First-principles data

crystal, space group, case, method, remark, calculated energy band gap [eV], measured
beta-Ag2Te (010) surface, "P21/c, No. 14", 6.6 Å thick layer, DFT (PBEsol), -, 0.5, bulk Ag2Te (P21/c): band gap 0.02 eV
MoSeTe, P63mc, "sheet, 3 layers", rSCAN, -, 0.1, -
MoWO6, P4mm, -, HSE06 hybrid DFT, -, 1.2, -
InGaS2, R3m, "sheet, 1 layer", HSE06 hybrid DFT, -, 3.0, -
Mg2OsH6 (magnesium osmium hydride), "Fm-3m, No. 225", "(111) surface plane, 7.6 Å thick layer", SCAN, -, 3.6, -
TaNbAsP (100) surface, "Imm2, No. 44", 5.1 Å thick layer, RPBE, -, 0.0, -
ordered Ga0.75Al0.25N (010) surface, "C2/m, No. 12", 7.5 Å thick layer, HSE06 hybrid DFT, "doubtful: the step to a band edge, which was taken from another method's bands, may not hold here", 0.6, "Ga0.75Al0.25N (alloy, P63mc): band gap 3.95 eV (film, 106 nm, 300 K, spectroscopic ellipsometry)"
3C-SiC, F-43m, "(110) surface, 6.2 Å film, hydrogen-capped", DFT-LDA, -, 2.5, "bulk SiC (3C, F-43m): band gap 2.36 eV (300 K)"
WGeSi (001) surface, "Cmcm, No. 63", 11.6 Å thick layer, DFT (PBE), -, 0.0, -
ZnCdAl4Se8 (zinc cadmium aluminum selenide), "C2, No. 5", -, r2SCAN meta-GGA, -, 2.7, -
Ta2NbGe6 (tantalum niobium germanide), "C222, No. 21", "(001) surface plane, 13.5 Å thick layer", PW91, -, 0.0, -
2H epsilon-GaSe, -, "ultrathin sheet, 1-layer", DFT-LDA, -, 1.9, "GaSe (monolayer, P-6m2): band gap 3.5 eV (monolayer, film, scanning tunnelling spectroscopy)"